Computed values

Formula & Space group & Theory & Remark & Highest phonon wavenumber at q = 0 (without LO–TO splitting) [1/cm] & experiment \\
\hline
orthorhombic W3Lu2O12 & - & r²SCAN & without LO-TO splitting & 1023 & - \\
Ti2GaCu2LiO8 & No. 44 & r2SCAN+U & without LO-TO splitting & 706 & - \\
NbTaBaO6 & No. 10 & r2SCANh & without LO-TO splitting & 850 & - \\
Ga2Te & No. 138 & r2SCANh & without LO-TO splitting & 304 & - \\
Nb2SrO4 & No. 57 & r2SCANh & without LO-TO splitting & 722 & - \\
WO3 & No. 176 & r2SCAN+U & without LO-TO splitting & 1052 & - \\
NaGaTe2 & Pmc21 & r²SCAN & without LO-TO splitting & 230 & - \\
SiO2 & Pna21 & r²SCAN & without LO-TO splitting & 1226 & SiO2 (rutile (stishovite), P42/mnm): highest zone-centre phonon 967 cm⁻¹ (Raman scattering) \\